Pt$_2$Se$_6$SnV (space group Pmn2$_1$) / r²SCAN+rVV10 / volume 21.8 Å³/atom
HfN$_3$SnY (space group P1) / r²SCAN+rVV10 / volume 16.7 Å³/atom
LiNa$_2$O$_4$V (space group I$\bar{4}$) / DFT (r2SCAN) / volume 12.9 Å³/atom
Br$_2$Mn$_2$O (space group I4/mmm) / r²SCAN+U+rVV10 / volume 21.1 Å³/atom
ZrSeS2 (space group P21/m) / r²SCAN+rVV10 / volume 22.3 Å³/atom
FeNO$_5$Sc$_2$Ti (space group P$\bar{6}$m2) / r²SCAN+U / volume 11.3 Å³/atom
Bi$_2$CsNa$_2$Y (space group Pmmn) / DFT (r2SCAN) / volume 38.3 Å³/atom
CuFeO$_4$Y (space group P2/m) / r²SCAN+U / volume 12.3 Å³/atom
Ca$_4$P$_2$Se (space group Pnma) / DFT (r2SCAN) / volume 26.6 Å³/atom
Fe$_2$O$_3$SeSi (space group I4/mmm) / r²SCAN+rVV10 / volume 15.8 Å³/atom
Au$_2$CSe (space group P1) / r²SCAN+rVV10 / volume 18.0 Å³/atom
RhS$_3$V (space group Pnma) / r²SCAN+rVV10 / volume 16.6 Å³/atom
AgAuCF$_6$ (space group P6$_3$mc) / r²SCAN+rVV10 / volume 15.6 Å³/atom
HfNi$_2$O$_4$ (space group P1) / r²SCAN+U / volume 10.8 Å³/atom
Al$_3$BaGe (space group I4mm) / DFT (r2SCAN) / volume 23.1 Å³/atom
Lu$_2$NiO$_5$ (space group Pnma) / r²SCAN+U / volume 11.7 Å³/atom
K$_2$NiO$_3$ (space group C2/c) / DFT (r2SCAN) / volume 14.8 Å³/atom
Al$_4$Bi$_4$Sc (space group Pm), spin polarization neglected / r²SCAN+rVV10 / volume 25.6 Å³/atom
copper molybdate (space group Cmcm) / DFT (r2SCAN) / volume 12.8 Å³/atom; vs measured: CuMoO4 (P-1): volume = 12.68 Å³/atom (diffraction)
F$_2$O$_2$Te (space group P2$_1$/c) / r²SCAN+rVV10 / volume 12.3 Å³/atom
lutetium pyrosilicate (space group C2/m) / DFT (r2SCAN) / volume 12.5 Å³/atom; vs measured: volume = 12.51 Å³/atom (293 K, diffraction)
BeH$_7$KOs (space group P1) / DFT (r2SCAN) / volume 11.1 Å³/atom
tin ditelluride (space group P$\bar{3}$m1), spin polarization neglected / r²SCAN+rVV10 / volume 32.3 Å³/atom
Cu$_2$Ga (space group I4/mmm), spin polarization neglected / DFT (r2SCAN) / volume 12.5 Å³/atom